- Hf$_2$CN$_4$ (space group P$\bar{3}$m1): DD-r2SCANH with spin-orbit coupling E$_g$^dir − E$_g$ (DD-r2SCANH) 0.32 eV
- NbDyB$_4$ (space group P6/mmm): GGA-PBEsol atomic volume 10 Å3/atom
- CaICl (space group C2/m): rev-vdW-DF2 atomic volume 34 Å3/atom
- rock salt LaO: r2SCAN+rVV10 theoretical density 7.62 g/cm³, cohesive energy E$_c$ 6.67 eV per atom, density of states at the Fermi level 0.51 per eV per atom
- W$_3$TaO$_9$F$_3$ (space group R32): r²SCAN calculated band gap 0.0 eV
- HfMnRbF$_7$ (space group Cmcm): r2SCAN+U (remark: the magnetic order is undecided) magnetic moment per atom 0.0 Bohr magnetons per atom
- Be$_2$Ge$_3$O$_8$ (space group C2/m): r²SCAN energy above the convex hull of competing phases 23 meV/atom
- In4P2Te2Se (space group Imm2): r2SCAN+rVV10 magnetic moment per atom 0.0 Bohr magnetons per atom
- Ni$_2$Co (space group P$\bar{3}$m1): r²SCAN formation energy from the elements 0.0 eV per atom
- BSb (space group F$\bar{4}$3m): HSEsol formation energy from the elements 0.3 eV per atom
- In$_4$Te$_2$Se (space group Pnnm): r2SCAN+rVV10 atomic volume 31 Å3/atom
- LiCaTiTaO6 (space group P21): r²SCAN elastic shear modulus 82 GPa, E 207 GPa
- potassium beta-alumina (Al$_{11}$KO$_{17}$): r²SCAN high-frequency dielectric constant 2.71, min. optical phonon freq. 46 cm-1, ω$_{max}$(Γ) with LO–TO splitting 1083 cm-1, dielectric factor 1/ε∞ − 1/ε0 in the Fröhlich coupling 0.241
- SrAlSiN3 (space group Cc): r2SCAN+rVV10 theoretical density 4.21 g/cm³, energy above the convex hull of competing phases 1 meV/atom, cohesive energy E$_c$ 5.68 eV per atom [experiment: SrAlSiN3 (orthorhombic, Cmc21): density 4.145 g/cm³ (calculated from X-ray cell)]
- MoSi$_2$ (space group Fddd): r²SCAN atomic volume 13 Å3/atom [experiment: MoSi2 (I4/mmm): volume 13.42 Å³/atom (diffraction)]
- Sc2Zr3N4 (space group P-3m1): r²SCAN photon-energy span of the hyperbolic band 0.00 eV, CIELAB chroma C*$_{ab}$ 18, lightness L* 67, CIELAB red–green component 6, colour coordinate b* 17, plasma energy (minimum over polarisation directions) 2.78 eV